First-principles data

| Formula | Space group | System | Theory | Remark | Result | expt. |
|---|---|---|---|---|---|---|
| BePb₃S₄ | No. 215 | - | r2SCAN | - | density of states N(E) averaged over approximately EF ± 0.2 eV 0.051 states/eV per atom | - |
| AlB2-type TiB₂ | No. 191 | +2.4% uniaxial strain parallel to [11-20] | rSCAN | - | density of states N(E) averaged over approximately EF ± 0.2 eV 0.131 states/eV per atom | - |
| TaMo2W3Al2 | C2 | - | r2SCAN+rVV10 | - | density of states N(E) averaged over approximately EF ± 0.2 eV 0.296 states/eV per atom | - |
| Ni₂In₃ | No. 164 | +1.5% [11-20] uniaxial strain, lateral dimensions fixed | v2-sregTM | - | density of states N(E) averaged over approximately EF ± 0.2 eV 0.349 states/eV per atom | - |
| AgCuCoSn | No. 47 | sheared by +4.5% between the [010] and [100] axes | PBEsol+SOC | - | density of states N(E) averaged over approximately EF ± 0.2 eV 0.642 states/eV per atom; avg. Fermi velocity vF 3.604 10⁵ m/s; energy relative to the unstrained structure 8.450 meV/atom; tangential stress 4.192 GPa | - |
| Y4PdAu2Zn | R-3m | +2% uniaxial strain along [11-20] | OFR2 | - | density of states N(E) averaged over approximately EF ± 0.2 eV 0.581 states/eV per atom | - |
| L12 TiPd₃ | No. 221 | -1.2% uniaxial strain parallel to [111] | HSE12s | - | density of states N(E) averaged over approximately EF ± 0.2 eV 0.240 states/eV per atom; avg. Fermi velocity vF 5.561 10⁵ m/s | - |
| Ti6PdSe2 | P-62m | - | PBEsol | - | density of states N(E) averaged over approximately EF ± 0.2 eV 0.597 states/eV per atom; G_VRH 68.53 GPa; aggregate Young's modulus Y (VRH) 177.7 GPa; C11 242.4 GPa; C12 108.3 GPa; C13 99.78 GPa | - |
| Zr₂TiWSi₄ | No. 6 | +0.75% equibiaxial strain in (001) | r2SCAN | - | density of states N(E) averaged over approximately EF ± 0.2 eV 0.485 states/eV per atom; energy relative to the unstrained structure 1.607 meV/atom; avg. in-plane stress (+ = tension) 2.180 GPa | - |
| Ca₂TlGaN₂ | No. 99 | - | r2SCAN | doubtful: the k-mesh, or the interpolation on it, may be too coarse | density of states N(E) averaged over approximately EF ± 0.2 eV 0.126 states/eV per atom | - |
| CdSnN₂ | No. 141 | - | PBEsol | - | density of states N(E) averaged over approximately EF ± 0.2 eV 0.070 states/eV per atom; G_VRH 73.30 GPa; aggregate Young's modulus Y (VRH) 189.4 GPa; C11 249.1 GPa; C12 142.9 GPa; C13 108.8 GPa | - |
| FeCo2Ga | Fm-3m | - | BEEF-vdW | - | density of states N(E) averaged over approximately EF ± 0.2 eV 0.284 states/eV per atom; avg. Fermi velocity vF 6.023 10⁵ m/s; spin polarization around the Fermi energy 49.47 %; G_VRH 86.49 GPa; aggregate Young's modulus Y (VRH) 224.1 GPa; C11 245.3 GPa | - |
| L10 FePt | No. 123 | sheared by +1.5% between the [110] and [001] axes | LDA | - | density of states N(E) averaged over approximately EF ± 0.2 eV 0.766 states/eV per atom; avg. Fermi velocity vF 4.354 10⁵ m/s; spin polarization around the Fermi energy -13.77 %; largest local spin magnetic moment μ_spin 2.694 μ_B; energy relative to the unstrained structure 1.331 meV/atom; tangential stress 2.153 GPa | FePt (P4/mmm): ordered moment 2.8 μB (for Fe, by neutron diffraction, on a bulk sample) |
| NiAs-type IrSn | - | - | HSE06 | - | density of states N(E) averaged over approximately EF ± 0.2 eV 0.301 states/eV per atom; avg. Fermi velocity vF 9.914 10⁵ m/s | - |
| NdIrAs | I41md | on the lattice of NdIrP | r2SCAN | - | density of states N(E) averaged over approximately EF ± 0.2 eV 0.698 states/eV per atom; spin polarization around the Fermi energy 22.01 %; largest local spin magnetic moment μ_spin 2.779 μ_B | - |
| La₂ZnSi | No. 123 | - | rVV10+U | doubtful | density of states N(E) averaged over approximately EF ± 0.2 eV 0.571 states/eV per atom | - |